DFT results

Crystal  Symmetry  System  Method  Remark  Highest zone-center phonon frequency [cm-1]  experiment
rhombohedral GdRbO2  R-3m, No. 166  -  r²SCAN  without LO-TO splitting  495  -
trigonal Hf2ZrCN2  P3m1, No. 156  +3% uniaxial strain along [11-20]  SevenNet-l3i5 (machine-learned potential)  without LO-TO splitting  540  -
tetragonal Li2MgCdSb2  P-4m2, No. 115  -  PBEsol  without LO-TO splitting  320  -
Sr3CaSe8  P2  +0.8% uniaxial strain along [001]  PET-MAD-S 1.6+D3(BJ) (machine-learned potential)  without LO-TO splitting  256  -
HfO2  Pca21  +1% uniaxial strain along [100]  r²SCAN  without LO-TO splitting  740  unstrained HfO2 (P21/c): highest zone-centre phonon 773 cm⁻¹ (Raman scattering)
trigonal BaAl2C2  P-3m1, No. 164  -  PET-MAD-S 1.6 (machine-learned potential)  without LO-TO splitting  574  -
TiNbMo2  Pm  -  PBEsol  without LO-TO splitting  254  -
tetragonal BeHgGe2P4  I-4, No. 82  -  PBEsol  without LO-TO splitting  538  -
InGaAl2P4  Amm2  -  r²SCAN  without LO-TO splitting  437  -
orthorhombic Cd2HgS2Te  Imm2, No. 44  -1.5% biaxial strain in the (010) plane  PET-OMat-S (machine-learned potential)  without LO-TO splitting  261  -
tetragonal LaPt2In2B  P4/mmm, No. 123  -  PBEsol  without LO-TO splitting  350  -
rhombohedral Be3MgSeTe3  R3m, No. 160  -0.8% uniaxial strain along [0001]  PET-OMat-S (machine-learned potential)  without LO-TO splitting  533  -
monoclinic N  C2/c, No. 15  at 6 GPa  HSE06+D3(BJ)  without LO-TO splitting  2573  N2 (Pa-3) at ambient pressure: highest zone-centre phonon 2328 cm⁻¹ (Raman)
tetragonal Fr2NbOF5  I4mm, No. 107  -  PET-MAD-S 1.6 (machine-learned potential)  without LO-TO splitting  881  -
tetragonal Y2SiTe  I4_1/amd, No. 141  -  MACE-MPA-0 (machine-learned potential)  without LO-TO splitting  288  -
orthorhombic CuC2N3  Cmcm, No. 63  +2% biaxial strain in the (010) plane  SevenNet-l3i5+D3(BJ) (machine-learned potential)  doubtful: it relaxed to a cell whose proportions differ from the given one's by over 8%; without LO-TO splitting  2416  unstrained CuC2N3 (Cmcm): highest zone-centre phonon 2294 cm⁻¹ (powder, Raman and infrared spectroscopy)
PdAl2  Fm-3m  +2.25% shear strain between [110] and [001]  HSE12  without LO-TO splitting  280  -
rhombohedral ordered In0.75Al0.25As  R3m, No. 160  +2.4% uniaxial strain along [11-20]  LDA  without LO-TO splitting  355  -
pyrite-type MgO2  -  -0.5% biaxial strain in the (001) plane  r²SCAN  without LO-TO splitting  913  -
Hf2ZrS3Se3  P3m1  at 2 GPa  rVV10  without LO-TO splitting  317  -
SnCd3SSe3  R3m  at 1 GPa  r²SCAN  without LO-TO splitting  227  -
tetragonal ordered Cd0.5Mg0.5O  P4/mmm, No. 123  -  SevenNet-l3i5 (machine-learned potential)  without LO-TO splitting  470  -
tetragonal YAlO2S  P4mm, No. 99  on the lattice of BiAlO2S  r²SCAN  without LO-TO splitting  578  -
orthorhombic RuPt5  Cmmm, No. 65  -  r²SCAN  without LO-TO splitting  194  -
rhombohedral TeS2  R-3m, No. 166  +2.4% uniaxial strain along [11-20]  r²SCAN+D3(BJ)  without LO-TO splitting  290  -
rhombohedral CdMg6S7  R3m, No. 160  -  r²SCAN  without LO-TO splitting  420  -
tetragonal AlNbO4  I4_1md, No. 109  -  MACE-MPA-0 (machine-learned potential)  without LO-TO splitting  808  -
trigonal Ti5NbCN5  P3m1, No. 156  -  PBEsol  without LO-TO splitting  674  -
tetragonal ordered Fe3Sn0.5Ge0.5  P4/mmm, No. 123  -  PET-OMat-S (machine-learned potential)  without LO-TO splitting  269  -
orthorhombic Ga3AlAsSb3  Pmm2, No. 25  -1.2% biaxial strain in the (100) plane  r²SCAN  without LO-TO splitting  341  -
orthorhombic Ca2CdZnSe4  Amm2, No. 38  -  r²SCAN+D4  without LO-TO splitting  241  -
orthorhombic ordered Mg0.75Cd0.25O  Pmmm, No. 47  -  r²SCAN+D3(BJ)  without LO-TO splitting  599  -